{"formula": "Pt2In3", "sg": "P-3m1", "xc": "TPSS", "mean atomic volume [Å^3/atom]": 20.3}
{"formula": "HfZr2Ta3N6", "sg": "Pmm2, orthorhombic", "case": "+1% biaxial strain in the (010) plane", "xc": "r2SCAN+SOC", "density of electronic states g(E) within roughly 0.4 eV on either side of the Fermi level [states/eV per atom]": 0.347}
{"formula": "Hf3TiS8", "sg": "P2/m", "xc": "PBE+D3(BJ)", "calculated band-gap energy [eV]": 0.37}
{"formula": "ordered PbGeSe1.5Te1.5", "sg": "Cm, monoclinic", "case": "-1.5% biaxial strain in the (001) plane", "xc": "DFT-LDA", "mean atomic volume [Å^3/atom]": 26.1}
{"formula": "rhombohedral NiSe", "xc": "CHGNet 0.3.0 (machine-learned potential)", "mean atomic volume [Å^3/atom]": 16.1, "experiment": "NiSe (P63/mmc): volume = 15.55 Å³/atom (diffraction)"}
{"formula": "MnFe3", "sg": "P-6m2, hexagonal", "xc": "DFT-LDA", "formation energy [eV per atom]": -0.15}
{"formula": "AgCu2Al2", "sg": "R3m", "xc": "PET-OMat-S (machine-learned potential)", "Hill-averaged shear modulus G_H [GPa]": 30.47, "VRH Young's modulus [GPa]": 83.48, "elastic stiffness coefficient c11 [GPa]": 144.9, "elastic stiffness coefficient c12 [GPa]": 99.99, "elastic stiffness coefficient c13 [GPa]": 66.03, "elastic stiffness coefficient c33 [GPa]": 213.0}
{"formula": "ordered Si0.5Ge0.5", "sg": "Imm2, orthorhombic", "case": "-1.5% biaxial strain in the (001) plane, other dimensions held", "xc": "DFT (PBEsol)", "average nearest-neighbor distance [Å]": 2.352, "minimum distance from Si to its nearest neighbors [Å]": 2.345, "largest Si–ligand distance in the first coordination shell [Å]": 2.406}
{"formula": "HgMgSeTe", "sg": "R3m", "xc": "DFT (PBEsol)", "remark": "without LO-TO splitting", "maximum zone-center phonon frequency (no LO-TO splitting) [1/cm]": 248}
{"formula": "TaMn2", "sg": "P63/mmc, hexagonal", "case": "-1.6% biaxial strain in the (0001) plane", "xc": "WC", "density of electronic states g(E) within roughly 0.4 eV on either side of the Fermi level [states/eV per atom]": 1.369}
{"formula": "Ni6GaSn", "sg": "P-6m2, hexagonal", "case": "+3.6% biaxial strain in the (0001) plane", "xc": "DFT-LDA", "remark": "doubtful", "density of electronic states g(E) within roughly 0.2 eV on either side of the Fermi level [states/eV per atom]": 0.668}
{"formula": "Ga2Te5", "sg": "I4/m, tetragonal", "xc": "AM05", "mean atomic volume [Å^3/atom]": 31.3}
{"formula": "FeGe2", "sg": "Fmmm", "case": "-1% biaxial strain in the (001) plane", "xc": "DFT (PBEsol)", "magnetic moment [μB/atom]": 0.00}
{"formula": "ordered Ba0.5Ca0.5SnO3", "sg": "P4/mmm, tetragonal", "xc": "DFT-LDA", "mean atomic volume [Å^3/atom]": 13.0}
{"formula": "InAlO3", "sg": "Cm, monoclinic", "case": "-1.5% uniaxial strain along [001]", "xc": "DFT (PBE)", "calculated minimum direct energy gap [eV]": 1.770}
{"formula": "Hf4AuAgAl6", "sg": "C2/m, monoclinic", "xc": "MACE-MPA-0 (machine-learned potential)", "remark": "without LO-TO splitting", "maximum zone-center phonon frequency (no LO-TO splitting) [1/cm]": 408}